InAl2As3 (Cc) | derived from a search for surface states (r2SCAN) (remark: may differ on a face or cut of like energy) | surface band gap as a percentage of the bulk gap at the semi-local level: 83 %
Sr2Pb(AsO4)2 (R-3m, No. 166) | DFT (PBEsol) | net magnetic moment μ: 0.00 μB/atom
NaScP2S6 (Fdd2) | r2SCAN meta-GGA | volume per atom: 25.4 Å3/atom
CuGe12Si16P3 (P1, No. 1) | r2SCAN meta-GGA | formation enthalpy: 0.02 eV per atom
Y3Zn7Ga4 (C2/m, No. 12) | MS2 | net magnetic moment μ: 0.00 μB/atom
iron monoaluminide (FeAl) (P4/mmm, No. 123), (101) slab | r2SCAN meta-GGA (remark: on (101), O next to Al, H to Al and Fe) | activation barrier E_a for dissociative adsorption of H2O(g) calculated with the r2SCAN functional: 0.20 eV | dissociation barrier of adsorbed H2O (r2SCAN): 0.54 eV | E_TS(H2O dissociation, r²SCAN): 0.202 eV
AgGa2AsSe2 (I-4m2) | a search for surface states (r2SCAN+rVV10) | calculated energy depth to which empty surface states extend into the bandgap: 0.00 eV | calculated extension of filled surface states into the gap from the valence band edge: 0.00 eV | calculated total in-gap energy width of surface states: 0.00 eV
B2 ruthenium aluminide | r2SCAN meta-GGA | net magnetic moment μ: 0.00 μB/atom
NdDyTe2 (R-3m, No. 166) | r2SCAN+rVV10 | formation enthalpy: -1.62 eV per atom
Sc7TaMo12O48 (P1) | r2SCAN meta-GGA | theoretical density: 3.24 g cm⁻³ | E_hull (compound itself excluded from the hull): 33 meV atom⁻¹ | cohesive energy E_c: 6.15 eV per atom
PdCu6(10-10) surface (R-3m, No. 166) | r2SCAN meta-GGA | specific surface energy: 1.66 J/m^2
FeSiB (Cmcm, No. 63) | r2SCAN meta-GGA | formation enthalpy: 0.06 eV per atom
Au3HfTe4(311) surface (P-43m, No. 215) | r2SCAN meta-GGA | specific surface energy: 0.40 J/m^2
lead tetraborate (PbB4O7) (Pmn21, No. 31) | HSE06 hybrid DFT | volume per atom: 8.6 Å3/atom [experiment: volume 8.58 Å³/atom (293 K, diffraction)]
L12 TiZn3 | r2SCAN meta-GGA | elastic shear modulus: 47 GPa | elastic modulus (E): 124 GPa
TiSn7O16 (Immm, No. 71), Au_i defect | r2SCAN, against HSE06's band edges | depth ΔE of the deepest defect level from the closer of E_c and E_v: 1.53 eV